Simulation summary

We ran r2SCAN meta-GGA on ThB6 (thorium hexaboride) in #221 ((001) biaxial strain, ε = +0.8%) and found that its density of states N(E) averaged over approximately E_F ± 0.2 eV is 0.221 states/eV per atom, its strain energy per atom is 2.201 meV/atom and its avg. in-plane stress (+ = tension) is 4.344 GPa.

We ran PW91 on a freestanding sheet of Nb2Mo2S5Se3 (both in-plane lattice constants changed by +1%) and found that its density of states N(E) averaged over approximately E_F ± 0.2 eV is 0.538 states/eV per atom.

We ran optB88-vdW on MnNiAs2 in #164 (-3.6% (0001) biaxial strain, out-of-plane dimension fixed) (remark: not the ground state) and found that its density of states N(E) averaged over approximately E_F ± 0.2 eV is 0.529 states/eV per atom, its ⟨v_F⟩ is 4.651 10⁵ m/s, its near-E_F spin polarization is -19.83 % and its largest on-site spin moment is 2.146 μB.

We ran GGA-PBE on ScTaMo4 in F-43m and found that its density of states N(E) averaged over approximately E_F ± 0.2 eV is 0.513 states/eV per atom.

We ran r2SCAN meta-GGA on AuAg7InSn in #6 and found that its density of states N(E) averaged over approximately E_F ± 0.2 eV is 0.295 states/eV per atom.

We ran GGA-PBEsol on ordered Sn0.2Ge0.2Si0.6 in #160 (+2% (0001) biaxial strain, out-of-plane dimension fixed) and found that its density of states N(E) averaged over approximately E_F ± 0.2 eV is 0.058 states/eV per atom, its strain energy per atom is 9.367 meV/atom and its avg. in-plane stress (+ = tension) is 3.229 GPa.

When Ga4NAs3 in #156 is calculated with PBE+D4, the density of states N(E) averaged over approximately E_F ± 0.2 eV is 0.085 states/eV per atom.

We ran GGA-PBE on La2AuAgAl6 in #99 (-1% uniaxial deformation along [010]) and found that its density of states N(E) averaged over approximately E_F ± 0.2 eV is 0.253 states/eV per atom.

When Sm-type metallic lithium is calculated with GGA-PBEsol, the density of states N(E) averaged over approximately E_F ± 0.2 eV is 0.496 states/eV per atom, the ⟨v_F⟩ is 7.721 10⁵ m/s, the orientationally averaged unscreened plasma frequency is 6.509 eV, the Drude ħω_p (ab-plane component) is 6.499 eV, the Drude plasma energy ħω_p along the c axis is 6.530 eV and the (ρλ)_avg over directions is 9.611 10⁻¹⁶ Ω m². As measured, Li (Im-3m) has a plasma energy of 6.4 eV (by fitting optical data).

We ran GGA-PBEsol on La2PdNiSi4 in Amm2 and found that its density of states N(E) averaged over approximately E_F ± 0.2 eV is 0.426 states/eV per atom.

We ran WC on CuO (copper(II) oxide) in #131 ((001) biaxial strain, ε = -2.4%) and found that its density of states N(E) averaged over approximately E_F ± 0.2 eV is 0.543 states/eV per atom, its ⟨v_F⟩ is 3.076 10⁵ m/s, its strain energy per atom is 8.009 meV/atom and its avg. in-plane stress (+ = tension) is -4.780 GPa.

We ran GGA-PBEsol on GaAlNAs in P3m1 and found that its density of states N(E) averaged over approximately E_F ± 0.2 eV is 0.146 states/eV per atom and its ⟨v_F⟩ is 4.144 10⁵ m/s.

When FeS (ferrous sulfide) in #216 is calculated with GGA-PBEsol, the density of states N(E) averaged over approximately E_F ± 0.2 eV is 0.830 states/eV per atom, the ⟨v_F⟩ is 4.018 10⁵ m/s, the near-E_F spin polarization is 18.88 % and the largest on-site spin moment is 0.445 μB. When FeS (hexagonal) is measured, the ordered moment is 4 μB (for Fe, neutron diffraction).

When Ru3SiGe4 in P3m1 is calculated with GGA-PBEsol, the density of states N(E) averaged over approximately E_F ± 0.2 eV is 0.710 states/eV per atom.

When cuprostibite (dicopper antimonide) ((001) biaxial strain, ε = +0.75%) is calculated with r2SCAN meta-GGA, the density of states N(E) averaged over approximately E_F ± 0.2 eV is 0.278 states/eV per atom, the strain energy per atom is 0.794 meV/atom and the avg. in-plane stress (+ = tension) is 1.044 GPa.

We ran r2SCAN meta-GGA on InAlNSb in #156 (strained +3% in shear between [11-20] and [1-100]) and found that its density of states N(E) averaged over approximately E_F ± 0.2 eV is 0.201 states/eV per atom.

We ran GGA-PBE on CoZnAsBr in R3m (-1.2% biaxial strain in the (0001) plane) and found that its density of states N(E) averaged over approximately E_F ± 0.2 eV is 0.330 states/eV per atom and its ⟨v_F⟩ is 3.413 10⁵ m/s.

When BaAl4 in #139 (pressurized to 2 GPa) is calculated with WC, the density of states N(E) averaged over approximately E_F ± 0.2 eV is 0.275 states/eV per atom.

We ran GGA-PBEsol on Sr2ZrRuO6 in I4/m and found that its density of states N(E) averaged over approximately E_F ± 0.2 eV is 0.272 states/eV per atom, its near-E_F spin polarization is -95.74 % and its largest on-site spin moment is 1.402 μB.

We ran optB88-vdW on TaHf2S4Se2 in #164 and found that its density of states N(E) averaged over approximately E_F ± 0.2 eV is 0.285 states/eV per atom.

We ran rev-vdW-DF2 on GaSbTe3 in #160 and found that its density of states N(E) averaged over approximately E_F ± 0.2 eV is 0.344 states/eV per atom.

When ordered W0.5Mo0.5O3 in #123 (pressurized to 16 GPa) is calculated with GGA-PBEsol, the density of states N(E) averaged over approximately E_F ± 0.2 eV is 0.061 states/eV per atom.

We ran r2SCAN meta-GGA on 1H-CaAlSi in #187 ((0001) biaxial strain, ε = +0.5%) and found that its density of states N(E) averaged over approximately E_F ± 0.2 eV is 0.321 states/eV per atom, its ⟨v_F⟩ is 6.863 10⁵ m/s, its strain energy per atom is 0.594 meV/atom and its avg. in-plane stress (+ = tension) is 1.018 GPa.

We ran GGA-PBE on rock-salt hafnium mononitride and found that its density of states N(E) averaged over approximately E_F ± 0.2 eV is 0.307 states/eV per atom, its ⟨v_F⟩ is 10.76 10⁵ m/s, its G_Hill is 159.9 GPa, its Young's modulus (Voigt–Reuss–Hill average) is 400.8 GPa, its c11 is 584.0 GPa and its c12 is 113.6 GPa. In experiments on it, the shear modulus is 174 GPa (rock salt), the Young's modulus is 420 GPa (ceramic, 298 K, 5% porosity), the C11 is 679 GPa (295 K, neutron scattering) and the C12 is 119 GPa (295 K, neutron scattering).